Simulation summary

| Compound | Space group | Case | Theory | Remark | Result | observed |
|---|---|---|---|---|---|---|
| USbTe | P4/nmm | - | LDA (VWN) | - | near-Fermi-level density of states (DOS, window half-width ≈ 0.2 eV) 2.770 states/eV per atom; electron spin polarization in an energy window around EF 90.24 %; maximum atom-resolved spin moment 2.288 Bohr magnetons | ordered moment 1.93 μB (tetragonal P4/nmm, single crystal, for U, magnetization) |
| tetragonal SrAgO2 | P4/mmm | - | DFT-LDA | - | near-Fermi-level density of states (DOS, window half-width ≈ 0.2 eV) 0.160 states/eV per atom; average Fermi velocity 8.062 10⁵ m/s | - |
| Mo2Ru | I4/mmm | - | r²SCAN | - | near-Fermi-level density of states (DOS, window half-width ≈ 0.2 eV) 1.123 states/eV per atom; average Fermi velocity 4.480 10⁵ m/s | - |
| trigonal Cu2TiN2 | P-3m1 | - | GGA-PBEsol | - | near-Fermi-level density of states (DOS, window half-width ≈ 0.2 eV) 0.167 states/eV per atom; arithmetic mean of the Voigt and Reuss shear moduli 96.35 GPa; Hill-averaged Young's modulus 248.8 GPa; elastic constant C11 381.3 GPa; elastic constant C12 128.5 GPa; elastic constant C13 144.1 GPa | - |
| trigonal Nb2Co4Pt3 | P-3m1 | - | r²SCAN | - | near-Fermi-level density of states (DOS, window half-width ≈ 0.2 eV) 0.526 states/eV per atom; electron spin polarization in an energy window around EF -2.79 %; maximum atom-resolved spin moment 1.942 Bohr magnetons | - |
| Ti2WCr3 | P4/mmm | - | r²SCAN | - | near-Fermi-level density of states (DOS, window half-width ≈ 0.2 eV) 0.921 states/eV per atom; electron spin polarization in an energy window around EF -75.77 %; maximum atom-resolved spin moment 2.333 Bohr magnetons | - |
| tetragonal Y2CoNi4Si3 | P-4m2 | at 6 GPa | GGA-PBEsol | - | near-Fermi-level density of states (DOS, window half-width ≈ 0.2 eV) 0.824 states/eV per atom; electron spin polarization in an energy window around EF -20.03 %; maximum atom-resolved spin moment 1.396 Bohr magnetons; magnetocrystalline anisotropy energy (MAE, easy axis positive) -0.039 meV per atom; volumetric magnetocrystalline anisotropy Kmc (positive for easy axis, negative for easy plane) -0.452 MJ/m³; orbital magnetic moment of the most magnetic element 0.096 Bohr magnetons | - |
| tetragonal MgY2 | I4/mmm | - | GGA-PBEsol | - | near-Fermi-level density of states (DOS, window half-width ≈ 0.2 eV) 1.443 states/eV per atom; average Fermi velocity 2.073 10⁵ m/s; arithmetic mean of the Voigt and Reuss shear moduli 24.52 GPa; Hill-averaged Young's modulus 61.80 GPa; elastic constant C11 66.98 GPa; elastic constant C12 27.71 GPa | - |
| tetragonal GeTa2C2Sn | I-4m2 | - | GGA-PBEsol | - | near-Fermi-level density of states (DOS, window half-width ≈ 0.2 eV) 0.819 states/eV per atom | - |
| tetragonal Ba2Sc2P2O | I4/mmm | - | SCAN | - | near-Fermi-level density of states (DOS, window half-width ≈ 0.2 eV) 0.566 states/eV per atom | - |
| tetragonal NbCo8 | I4/mmm | - | GGA-PBEsol | doubtful | near-Fermi-level density of states (DOS, window half-width ≈ 0.2 eV) 1.103 states/eV per atom | - |
| rhombohedral CrNbO3 | R-3 | - | rMS-RPBEl | - | near-Fermi-level density of states (DOS, window half-width ≈ 0.2 eV) 0.391 states/eV per atom; electron spin polarization in an energy window around EF 53.16 %; maximum atom-resolved spin moment 2.624 Bohr magnetons | - |